Simulation summary

With DFT (PBE), we obtain for Ce2Sb (I4/mmm) a volume of 29.4 A^3/atom. As measured, it has a volume of 30.65 Å³/atom (293 K, diffraction).
With DFT (PBE), we obtain for EuAgAs (P63/mmc) a ρ of 7.782 g/cc, an average nearest-neighbor distance of 2.849 angstrom, an a-axis length of 4.546 angstrom, a c-axis lattice parameter of 7.981 angstrom and an average Eu-site bond length (12 nearest neighbors) of 3.297 angstrom. In experiments on EuAgAs (P63/mmc), the density is 7.76 g/cm³ (Ni2In type, single crystal, X-ray density, X-ray diffraction) and a = 4.516, c = 8.107 Å (diffraction).
With DFT (r2SCAN), we obtain for tetragonal TlS (I4/mcm) (under 8 GPa pressure) a volume of 22.4 A^3/atom. Experimentally, TlS (I4/mcm) at ambient pressure has a volume of 25.76 Å³/atom (diffraction).
Calculations on B2Se3 (R-3c) with HSE06@PBE yield a calculated minimum direct band gap of 1.781 eV.
With PET-OMAD-S (machine-learned potential), we obtain for ordered AlP0.75As0.25 (Amm2) (remark: without LO-TO splitting) a maximum zone-center phonon frequency (no LO-TO splitting) of 423 cm⁻¹.
Calculations on LiMg2Ge (F-43m) with DFT (PBE) yield a volume of 19.1 A^3/atom.
Calculations on SnCa2PBr3 (P4/mmm) with DFT (r2SCAN) yield an a-axis length of 5.941 angstrom, a c-axis lattice parameter of 5.867 angstrom, a ρ of 3.765 g/cc, an average nearest-neighbor distance of 2.939 angstrom, a shortest Br–neighbor distance in the first coordination shell of 2.934 angstrom and a largest Br–ligand distance in the first coordination shell of 2.971 angstrom.
Calculations on calcite-type TiBO3 (R-3c) with TPSS yield a net spin moment of 0.20 μB per atom.